DFT-PBEsol predicts that orthorhombic NbVO₄ (Cmmm, orthorhombic) (uniaxially strained by -3.6% along [100]) has an average volume per atom of 10.6 A^3/atom.
PBE+D4 predicts that InGaAl3P5 (Imm2) has an average volume per atom of 21.3 A^3/atom.
PET-OMAD-S (machine-learned potential) gives orthorhombic Zr₃Pb₂BaO₉ (Amm2, orthorhombic) (uniaxially strained by +2% along [100]) an average volume per atom of 14.7 A^3/atom.
PET-OMat-S (machine-learned potential) predicts that Re3B (Cmcm) (+1% uniaxial strain along [100]) has an average volume per atom of 12.6 A^3/atom. As measured, unstrained Re3B (Cmcm) has a volume of 12.21 Å³/atom (diffraction).
MACE-MPA-0 (machine-learned potential) predicts that tetragonal BiSrNO₂ (I4/mcm, tetragonal) has an average volume per atom of 15.5 A^3/atom.
rev-vdW-DF2 predicts that trigonal Sc₂Ge₂Se₅ (P3̄m1, trigonal) has an average volume per atom of 23.4 A^3/atom.
DFT-PBE predicts that Ta5Al2C3 (R-3m) (-2% biaxial strain in the (0001) plane) has an average volume per atom of 13.5 A^3/atom.
DFT-PBE gives trigonal SnZr₂Ba₃O₉ (P3̄m1, trigonal) an average volume per atom of 14.9 A^3/atom.
DFT-PBEsol predicts that monoclinic ZnHg₃MgTe₅ (Cm, monoclinic) has an average volume per atom of 33.0 A^3/atom.
DFT-PBEsol gives YSc2Ga3N6 (C2) (+1.5% biaxial strain in the (010) plane) an average volume per atom of 11.2 A^3/atom.
DFT-PBE predicts that HfNbNi2 (P4/mmm) (at 3 GPa) has an average volume per atom of 15.0 A^3/atom.
PBE+SOC predicts that Sn3Si (P-4m2) has an average volume per atom of 32.5 A^3/atom.
GFN1-xTB (tight binding) predicts that SnGeSi3 (R3m) (+2% biaxial strain in the (0001) plane) has an average volume per atom of 25.0 A^3/atom.
DFT (LDA) gives trigonal GaB₅N₄As₂ (P3m1, trigonal) an average volume per atom of 11.1 A^3/atom.
DFT-PBEsol predicts that WMo5 (P4/mmm) has an average volume per atom of 15.4 A^3/atom.
DFT-PBEsol gives zinc-blende CdS (F-43m) an average volume per atom of 24.8 A^3/atom. Experimentally, CdS (F-43m) has a volume of 24.81 Å³/atom (diffraction).
GFN1-xTB (tight binding) predicts that monoclinic ordered In₀.₅Ga₀.₅N (Cm, monoclinic) has an average volume per atom of 14.9 A^3/atom.
PBE+D3(BJ) gives trigonal Cu₂SbI (P3m1, trigonal) an average volume per atom of 25.6 A^3/atom.
PET-OMAD-S (machine-learned potential) gives monoclinic ordered PtGe₀.₁₂₅Si₀.₈₇₅ (Cm, monoclinic) ((010)-plane biaxial strain: -0.5%) an average volume per atom of 15.0 A^3/atom.
AM05 gives Ti3VWC5 (R3m) an average volume per atom of 9.7 A^3/atom.
DFT-PBEsol gives monoclinic GaCsTe₂ (C2/c, monoclinic) an average volume per atom of 38.5 A^3/atom. Experiment gives GaCsTe2 (C2/c) a volume of 38.40 Å³/atom (diffraction).
DFT-PBE predicts that fcc Ni has an average volume per atom of 10.9 A^3/atom. Measurements on Ni (Fm-3m) find a volume of 10.94 Å³/atom (293 K, diffraction).
DFT-PBEsol predicts that cubic Ti₂PbBaO₆ (Fm3̄m, cubic) has an average volume per atom of 12.4 A^3/atom.
vdW-DF-C09 predicts that Zn3SeTe2 (I-4m2) (I-4m2 order) has an average volume per atom of 26.1 A^3/atom.